Simulation summary

| formula | symmetry | theory | HSE06 equilibrium volume at 300 K with phonon contributions [Å^3/atom] | fraction of the positive expansion contribution compensated by NTE modes (mode Grüneisen parameter γ_i < 0) at 300 K, calculated with HSE06 [%] | experiment |
|---|---|---|---|---|---|
| Cu2 Y1 | #74 | first-order quasi-harmonic phonons in HSE06 (with r2SCAN's k-mesh correction) | 18.52 | 0.00 | volume 18.07 Å³/atom (diffraction) |
| Sr3GaN3 | P63/m | first-order quasi-harmonic phonons in HSE06 (with r2SCAN's k-mesh correction) | 19.39 | 0.00 | volume 19.25 Å³/atom (235 K, diffraction) |